Experiment gives unstrained CdSnO3 (phase not stated) a bulk modulus of 185 GPa. Within PET-MAD-S 1.6 (machine-learned potential), CdSnO3 (R-3) (on the lattice of MgSnO3) is found to have a bulk modulus K of 250 GPa.
Within GGA-PBEsol, EuOH (R-3m) is found to have a cell volume per atom of 13.2 Å³/atom.
cubic perovskite PbTiO₃ was studied in GGA-PBEsol, where its harmonic mean of the directional hole effective masses equals 0.410 mₑ.
When TaGe2 (P6222) is measured, the volume is 15.79 Å³/atom (diffraction). C40 TaGe₂ was studied in HSE, where its cell volume per atom equals 16.0 Å³/atom.